Simulation summary

| Crystal | Symmetry | Case | Method | Remark | Result | lab value |
|---|---|---|---|---|---|---|
| α-GeTe | - | (11-20) surface plane, 8.4 Å slab | DFT (PBE) | - | surface energy γ 0.2 J/m^2 | - |
| SnSSe | Cm | Br substituting for Se (site 4 of 4), 1 in 8 | PBE+D3(BJ) | - | calculated largest eigenvalue gap in the neighborhood of the Fermi level 0.538 eV; calculated E_gap (HOMO-LUMO) 0.000 eV | SnSSe (alloy, P-3m1): band gap = 1.59 eV (nanostructure, diffuse reflectance) |
| ordered Cd0.375Hg0.125Zn0.5Se | R3m, #160 | - | MACE-MPA-0 (machine-learned potential) | - | isotropic shear modulus μ (Hill approximation) 17.04 GPa; polycrystalline Young's modulus (Hill) 45.52 GPa; C11 72.29 GPa; C12 32.86 GPa; C13 29.55 GPa; C33 87.61 GPa | - |
| CoPd | R-3m, #166 | (11-20) surface plane, 6.6 Å slab | PET-OMat-S (machine-learned potential) | - | surface energy γ 1.7 J/m^2 | - |
| ZrN | P6_3/mmc, #194 | (10-10) surface plane, 10.9 Å slab | DFT-LDA | - | vacuum work function 3.6 eV | ZrN (Fm-3m): work function = 3.9 eV |
| Bi2O2S | I4/mmm | (100) surface, 3.8 Å film | PBE+D3 | - | surface energy γ 0.6 J/m^2 | - |
| VNiF | R3m, #160 | - | PET-OMAD-S (machine-learned potential) | without LO-TO splitting | highest optical phonon frequency at Γ 541 1/cm | - |
| ZnCdHg10Te12 | P1, #1 | - | DFT (PBEsol) | - | me* 0.38 m_e | - |
| PtNiGeSi | P21/m | (010) surface, 5.4 Å film | DFT (PBE) | - | mean NN distance 2.326 Å; geometric slab thickness excluding atomic radii 3.713 Å; smallest interatomic separation 2.237 Å | - |
| TiVO4 | I-4m2 | (100) surface, 3.8 Å film | DFT (PBE) | - | calculated band-gap energy 0.0 eV | - |
| WSeS | P-3m1, #164 | atomically thin sheet, 2-layer stack | PBE+D3(BJ) | - | cleaving energy 0.6 J/m^2 | - |
| Nb2InC MAX phase | P6_3/mmc, #194 | boron incorporated on the carbon sublattice (B_C), site fraction 1/8 | DFT (r2SCAN) | - | substitution energy 0.2 eV | - |
| CoNi4Al5 | Cmmm | - | BLYP | - | total magnetic moment per atom 0.0 μB/atom | - |
| AuBiAsCl | R3m, #160 | atomically thin sheet, 2-layer stack | PBE+D3(BJ) | - | mean NN distance 2.758 Å; vertical distance between the top and bottom atoms 12.94 Å; mean interlayer distance 7.794 Å | - |
| HfB2 | P-3m1, #164 | neutral hafnium vacancy (V_Hf), supercell size: 54 atoms, chemical potential limit: B-rich | DFT (PBEsol) | - | ΔEf 2.4 eV | - |
| corundum-type In2O3 | R-3c, #167 | (0001) surface plane, 9.7 Å slab | DFT (PBEsol) | - | calculated band-gap energy 1.4 eV | bulk In2O3 (corundum (α), R-3c): optical gap = 3.7 eV |
| tetra-auricupride (AuCu) | - | (110) surface plane, 12.0 Å slab | DFT (PBEsol) | - | surface energy γ 1.4 J/m^2 | - |
| α-Si3N4 | P31c, #159 | - | SCAN | doubtful: it includes the strain energy of another functional's geometry | ΔEf -1.3 eV/atom | formation enthalpy = -828.9 kJ/mol, or -1.227 eV/atom (α) |
| Hf2TiS6 | C2/m, #12 | atomically thin sheet, 2-layer stack | hybrid DFT (HSE06) | - | calculated minimum direct band gap 1.441 eV | - |
| Hf2Mo2C3 | R3m, #160 | neutral molybdenum vacancy (V_Mo) (6-fold site), 28 atoms/cell | DFT (r2SCAN) | - | mean outward displacement of first-shell atoms from the defect site 0.059 Å; largest displacement magnitude among host-lattice atoms 0.092 Å | - |
| SrSnP | - | (100)-oriented film, ~9 Å thick, indexed on the ordered crystal's axes, outermost Sn replaced by Al | DFT (PBE) | doubtful | density of states N(E) averaged over approximately EF ± 0.2 eV 0.259 states/eV per atom | - |
| dhcp Al | P6_3/mmc, #194 | (0001) surface plane, 16.5 Å slab | DFT (PBEsol) | - | vacuum work function 4.2 eV | Al (Fm-3m): work function = 4.08 eV (approximate, electrode metal) |
| Y3Ga2InN6 | Cm | - | DFT (PBEsol) | - | average distance between Ga and its 6 nearest neighbours 2.277 Å | - |
| B3 ZnO | - | - | DFT (PBEsol) | - | incompressibility 145 GPa | ZnO (wurtzite, P63mc): bulk modulus = 144 GPa (Voigt average from measured single-crystal stiffnesses) |